Simulation summary

Ga6CaTe10 (space group C2, no. 5), (20-1)-oriented surface by r²SCAN+rVV10 (remark: may be polar) → surface energy γ 0.42 J m-2
In2Ti4CO (space group P-3m1, no. 164) by r²SCAN → E_f -1.11 eV atom⁻¹
V8N (space group P42/mnm, no. 136) by r²SCAN → r2SCAN pairing gap variation over the Fermi surface, with spin-orbit correction if any 24 %, clean-limit λ_L (r2SCAN, SOC-corrected where applicable) 66 nm, r2SCAN superconducting coherence length in the clean limit, including any spin-orbit correction 48 nm, product λ⟨ω²⟩ of EPC constant and mean square phonon frequency in r2SCAN, with any SOC correction 483 meV², Allen-Dynes logarithmic average frequency ω_ln (r2SCAN, any SOC correction included) 23.2 meV
AlInN2 (space group P3m1, no. 156) by Boltzmann equation in r²SCAN → fraction of the phonon thermal conductivity carried by interband tunneling at 300 K (r2SCAN BTE) 0.00 %, ratio of the largest to the smallest principal lattice thermal conductivity at 300 K calculated with r2SCAN 1.46, smallest principal value of the lattice thermal conductivity tensor at 300 K calculated with the r²SCAN functional 67.95 W m-1 K-1, mode-averaged phonon linewidth normalized by frequency at 300 K with the r2SCAN meta-GGA 0.4 %, κ_l,avg (300 K, phonon BTE, r2SCAN) 88.60 W m-1 K-1
Sc2SbS (space group R-3m, no. 166), spin-orbit: if heavy by Eliashberg theory (on r²SCAN's linear response, with PBEsol's spin-orbit correction) → isotropic Eliashberg T_c (r2SCAN, SOC-corrected where applicable) 0.8 K, anisotropic Eliashberg T_c (r2SCAN, with any spin-orbit correction) 0.9 K, electron-phonon coupling constant λ 0.45, Allen-Dynes logarithmic average frequency ω_ln (r2SCAN, any SOC correction included) 19.3 meV, r2SCAN electronic specific heat coefficient γ, including any spin-orbit correction 6.51 mJ/(mol K²), clean-limit λ_L (r2SCAN, SOC-corrected where applicable) 62 nm
full-Heusler SnTiCo2 by r²SCAN+rVV10 → largest atomic magnetic moment 1.24 μB, magnetization 0.42 T, spin polarization ratio at the Fermi energy (absolute value) 100 %, energy change from FM to the most stable non-FM ordering 124 meV per magnetic atom; vs observed: ordered moment 1.03 μB (for Co, Moment per Co), saturation moment per atom 0.49 μB
spiroffite (Mn2Te3O8) by r²SCAN+U, with HSE06's ε∞ → low-frequency dielectric constant 16.7
Sn4RhBa (space group Cmcm, no. 63), (010)-oriented surface by r²SCAN → surface energy γ 0.40 J m-2
La3Te2S (space group P-3m1), (10-12) surface by r²SCAN+rVV10 → surface energy γ 0.62 J m-2
Ca4TeSe3 (space group R3m, no. 160), temperature: 300 by HSE06 → κ_L,c (300 K, BTE, HSE06) 1.93 W m-1 K-1
CrAgF6 (space group P-1, no. 2) by r²SCAN+U → volumetric mass density 4.41 g cm⁻³, E_compound − E_competing phases -27 meV/atom
(CH3NH3)2ZnBr4 (space group Cmce, no. 64) by HSE06+D3 → V/N 13.2 Å³ per atom